{"formula": "WMo3SeTe7", "sg": "Pm", "xc": "LDA", "remark": "doubtful: it includes the strain energy of another functional's geometry", "E_f [eV atom⁻¹]": -0.3}
{"formula": "BaTiGa4", "sg": "P6/mmm", "xc": "PBEsol", "electronic DOS in a window of about ±0.2 eV centered on the Fermi energy [states/eV per atom]": 0.886, "maximum spin magnetic moment on a single atom [μB]": 0.499}
{"formula": "W2Mo2S5Se3", "case": "sheet, ΔL/L_0 = +3.6% along the in-plane direction orthogonal to a shortest lattice vector, other dimensions clamped", "xc": "MS2", "remark": "doubtful", "electron affinity (EA) [eV]": 4.1}
{"formula": "rosiaite (lead metaantimonate)", "case": "at 6 gigapascals", "xc": "PBE", "cell volume per atom [Å³/atom]": 14, "experimental value": "PbSb2O6 (P-31m) at ambient pressure: volume 14.54 Å³/atom (diffraction)"}
{"formula": "manganese nickel nitride", "sg": "Pm-3m", "case": "uniaxial strain ∥ [001]: +1.5%", "xc": "PBEsol", "density ρ [g/cm3]": 7.546, "nearest-neighbor distance averaged over all atoms [Å]": 2.019, "shortest Mn nearest-neighbour distance [Å]": 1.858, "maximum distance from Mn to its first-shell neighbors [Å]": 1.893, "mean transverse strain ε_trans [%]": -0.352}
{"formula": "MnFeNi2", "sg": "Pmmm", "xc": "optB86b-vdW", "remark": "doubtful: it includes the strain energy of another functional's geometry", "E_f [eV atom⁻¹]": 0.0}
{"formula": "TiTa2NbC4", "sg": "Cmmm", "xc": "LDA", "maximum distance from Ti to its first-shell neighbors [Å]": 2.173}
{"formula": "indium monotelluride", "sg": "Pnnm", "xc": "PBEsol", "remark": "without LO-TO splitting", "highest optical phonon frequency at Γ [cm-1]": 183}